* LaGaAl in P6₃/mmc, no. 194: r2SCAN volume 24.7 Å3/atom
* Zn₂Ti₃O₈ in P2₁, no. 4: r2SCAN volume 14.8 Å3/atom
* Li₄Mn₈Fe₃AlO₁₆ in P-4m2, no. 115: HSE06 volume 12.0 Å3/atom
* safflorite (CoAs₂) in Pnnm, no. 58: r2SCAN volume 15.3 Å3/atom; vs expt.: CoAs2 (P21/c): volume = 15.42 Å³/atom (diffraction)